* orthorhombic ScGa$_{2}$AlN$_{4}$ (space group #65): MACE-MPA-0 (machine-learned potential) (remark: without LO-TO splitting) top optical phonon 616 cm-1
* tetragonal In$_{2}$AlN$_{2}$As (space group #119): GGA-PBEsol (remark: without LO-TO splitting) top optical phonon 549 cm-1
* hexagonal KZnSb (space group #187), +4.5% biaxial strain in the (0001) plane: GGA-PBEsol (remark: without LO-TO splitting) top optical phonon 162 cm-1
* diamond cubic Sn, -3% biaxial strain in the (001) plane: GGA-PBE (remark: without LO-TO splitting) top optical phonon 182 cm-1; vs experiment: Sn (diamond cubic (alpha-Sn), Fd-3m): highest zone-centre phonon 198 cm⁻¹ (film, 300 K, Raman spectroscopy)
* GaBP2 (space group P3m1): GGA-PBEsol (remark: without LO-TO splitting) top optical phonon 707 cm-1
* cubic CdTe, +3% biaxial strain in the (001) plane, other dimensions held: PET-OMAD-S (machine-learned potential) (remark: without LO-TO splitting) top optical phonon 130 cm-1; vs experiment: unstrained CdTe (F-43m): highest zone-centre phonon 141 cm⁻¹ (Raman scattering)
* rock salt TaC, +1% biaxial strain in the (001) plane, other dimensions held: GGA-PBEsol (remark: without LO-TO splitting) top optical phonon 564 cm-1
* tetragonal Al$_{2}$BAs$_{3}$ (space group #119): GGA-PBEsol (remark: without LO-TO splitting) top optical phonon 582 cm-1
* antifluorite Mg2Sn (space group Fm-3m), at 1 GPa: MACE-MPA-0 (machine-learned potential) (remark: without LO-TO splitting) top optical phonon 206 cm-1; vs experiment: Mg2Sn (antifluorite, Fm-3m) at ambient pressure: highest zone-centre phonon 221 cm⁻¹ (ceramic, 300 K, Raman spectroscopy)
* Cu3Au-type Pd$_{3}$Pb: GGA-PBEsol (remark: without LO-TO splitting) top optical phonon 185 cm-1
* rhombohedral K$_{4}$BeAs$_{2}$ (space group #166): GGA-PBEsol (remark: without LO-TO splitting) top optical phonon 778 cm-1
* CsCl-type YZn: PET-OMat-S (machine-learned potential) (remark: without LO-TO splitting) top optical phonon 137 cm-1
* cubic CoCuAl$_{2}$ (space group #225): GGA-PBEsol (remark: without LO-TO splitting) top optical phonon 331 cm-1
* tetragonal YGaN$_{2}$ (space group #115): PET-MAD-S 1.6 (machine-learned potential) (remark: without LO-TO splitting) top optical phonon 615 cm-1
* TiTaSi2 (space group R-3m): r2SCAN meta-GGA (remark: without LO-TO splitting) top optical phonon 384 cm-1
* hexagonal Lu (space group #194), at 8 GPa: r2SCAN meta-GGA (remark: without LO-TO splitting) top optical phonon 153 cm-1
* half-Heusler YPtSb, at 1 GPa: GGA-PBEsol (remark: without LO-TO splitting) top optical phonon 189 cm-1
* Ag2InAu (space group P4/mmm): SevenNet-0 (machine-learned potential) (remark: without LO-TO splitting) top optical phonon 127 cm-1
* tetragonal NbRuPtAl (space group #99): GGA-PBEsol (remark: without LO-TO splitting) top optical phonon 331 cm-1
* rhombohedral Sb (space group #166), at 0.5 GPa: GGA-PBEsol (remark: without LO-TO splitting) top optical phonon 136 cm-1; vs experiment: Sb (rhombohedral beta-phase (grey arsenic type), R-3m) at ambient pressure: highest zone-centre phonon 149.2 cm⁻¹ (Raman spectroscopy)
* CdZnS2 (space group P-4m2): PET-OMAD-S (machine-learned potential) (remark: without LO-TO splitting) top optical phonon 312 cm-1
* wurtzite GeC, at 1.5 GPa: GGA-PBEsol (remark: without LO-TO splitting) top optical phonon 771 cm-1
* tetragonal Hf$_{2}$Pd (space group #139), +0.5% biaxial strain in the (001) plane: r2SCAN meta-GGA (remark: without LO-TO splitting) top optical phonon 174 cm-1
* half-Heusler LiZnAs (space group F-43m), -3% biaxial strain in the (001) plane: GGA-PBEsol (remark: without LO-TO splitting) top optical phonon 361 cm-1
* tetragonal GaAl$_{2}$BN$_{4}$ (space group #121): PET-MAD-S 1.6+D3(BJ) (machine-learned potential) (remark: without LO-TO splitting) top optical phonon 806 cm-1
* Al3SbAs2 (space group I-4m2): GGA-PBEsol (remark: without LO-TO splitting) top optical phonon 365 cm-1
* cubic BAs, +1.5% biaxial strain in the (001) plane: GGA-PBEsol (remark: without LO-TO splitting) top optical phonon 677 cm-1; vs experiment: unstrained BAs (zinc blende, F-43m): highest zone-centre phonon 698 cm⁻¹ (single crystal, 294 K, Raman spectroscopy)
* nickeline (NiAs) (space group #194), +1.5% uniaxial strain along [0001], other dimensions held: GGA-PBEsol (remark: without LO-TO splitting) top optical phonon 277 cm-1
* tetragonal NiPtCu$_{2}$ (space group #139): GGA-PBEsol (remark: without LO-TO splitting) top optical phonon 254 cm-1
* tetragonal W$_{2}$Ta (space group #139): r2SCAN meta-GGA (remark: without LO-TO splitting) top optical phonon 213 cm-1
* hexagonal Li$_{3}$Sb: GGA-PBEsol (remark: without LO-TO splitting) top optical phonon 424 cm-1
* rock-salt ScS (space group Fm-3m), at 5 GPa: PET-OMAD-S (machine-learned potential) (remark: without LO-TO splitting) top optical phonon 359 cm-1